DFT results

1. manganese cobalt germanide (MnCoGe) (space group #62): LDA (remark: doubtful: it includes the strain energy of another functional's geometry) formation energy from the elements -0.1 eV/atom
2. Ti-Ta compound TiTa (space group #59): optB88-vdW (remark: doubtful: it includes the strain energy of another functional's geometry) formation energy from the elements 0.1 eV/atom
3. nickel zinc germanide (Ni2Zn2Ge) (space group #164): HSE06 formation energy from the elements -0.2 eV/atom
4. Ta2NiIrP2 (space group P21/m), 4 + 4 superlattice: PBEsol formation energy from the elements -0.8 eV/atom
5. Cr-Rh compound Cr2Rh (space group #227): HSE06 formation energy from the elements 0.6 eV/atom
6. Zn2RbCsSbP (space group #164), 2 + 2 superlattice: SCAN+rVV10 (remark: doubtful: it includes the strain energy of another functional's geometry) formation energy from the elements -0.4 eV/atom
7. Cd2Pb2S3Se (space group #160): optB88-vdW (remark: doubtful: it includes the strain energy of another functional's geometry) formation energy from the elements -0.7 eV/atom
8. Hf-Co-Ni-Pt compound Hf4Co2NiPt (space group #6), 1 + 1 superlattice: MACE-MPA-0 (machine-learned potential) formation energy from the elements -0.6 eV/atom
9. Au2Ni2ZrHfSi4 (space group #115), 1 + 1 superlattice: r2SCAN-L (remark: doubtful: it includes the strain energy of another functional's geometry) formation energy from the elements -0.4 eV/atom
10. In2Cd2AgNaS6 (space group #6), 1 + 1 superlattice: PBEsol formation energy from the elements -0.6 eV/atom
11. W-Pt-Co compound WPt2Co (space group #40): SevenNet-0 (machine-learned potential) formation energy from the elements -0.3 eV/atom
12. RuNiAu2 (space group P4mm): RPA@PBEsol (remark: doubtful: it includes the strain energy of another functional's geometry) formation energy from the elements 0.2 eV/atom
13. Ru2Hf2SiGe (space group #187), 1 + 1 superlattice: MS-B86bl formation energy from the elements -0.6 eV/atom
14. manganese iron cobalt silicide (MnFeCo2Si2) (space group #26), 1 + 1 superlattice: r²SCAN formation energy from the elements -0.4 eV/atom
15. barium strontium cobalt germanide (BaSrCoGe) (space group #6), 1 + 1 superlattice: r²SCAN formation energy from the elements -0.2 eV/atom
16. Nb-Ir-Ni compound NbIrNi4 (space group #216): PET-OMat-S (machine-learned potential) formation energy from the elements -0.3 eV/atom
17. W-Pt-Cu compound WPtCu (space group #129): MS2 (remark: doubtful: it includes the strain energy of another functional's geometry) formation energy from the elements -0.2 eV/atom
18. Nb6GaPt (space group Pm-3): PET-OMAD-S (machine-learned potential) formation energy from the elements -0.3 eV/atom
19. Pd-Ag-Zn-Hg compound Pd4Ag2ZnHg (space group #123), 1 + 1 superlattice: LDA (remark: doubtful: it includes the strain energy of another functional's geometry) formation energy from the elements -0.2 eV/atom
20. PbGe5 (space group P21/m): r²SCAN formation energy from the elements 0.1 eV/atom
21. CoCeGeH (space group #129): r²SCAN formation energy from the elements -0.6 eV/atom
22. titanium silicide (Ti2Si) (space group #140): PET-MAD-S 1.6 (machine-learned potential) formation energy from the elements -0.7 eV/atom
23. Al2S2Te (space group #109): PET-OMat-S (machine-learned potential) formation energy from the elements -0.9 eV/atom
24. SrCu3Si (space group P4/nmm): PBEsol formation energy from the elements -0.2 eV/atom
25. ζ-Ta4C3: r2SCAN+SOC (remark: doubtful: it includes the strain energy of another functional's geometry) formation energy from the elements -0.8 eV/atom
26. Ti2Rh (space group C2/m): TM (remark: doubtful: it includes the strain energy of another functional's geometry) formation energy from the elements -0.5 eV/atom
27. Cr2Ir2CoNi (space group P-1), 2 + 2 superlattice: r²SCAN formation energy from the elements 0.0 eV/atom
28. Pd-In compound Pd3In (space group #221): PET-OMat-S (machine-learned potential) formation energy from the elements -0.4 eV/atom [measured: Pd3In (I4/mmm): formation enthalpy = -212.6 kJ/mol, or -0.5509 eV/atom (powder, 320 K, liquid-tin solution calorimetry)]
29. Co-Ni-Cu-Sn compound CoNiCuSn (space group #6), 2 + 2 superlattice: PET-OMat-S (machine-learned potential) formation energy from the elements 0.0 eV/atom
30. hafnium vanadium arsenide (HfV2As) (space group #63): r²SCAN formation energy from the elements -0.6 eV/atom
31. ordered Zr0.5Ti0.5Ge2 (space group #38): rMS-RPBEl (remark: doubtful: it includes the strain energy of another functional's geometry) formation energy from the elements -0.6 eV/atom
32. BiGaInCoLa (space group #25), 2 + 2 superlattice: PBEsol formation energy from the elements -0.4 eV/atom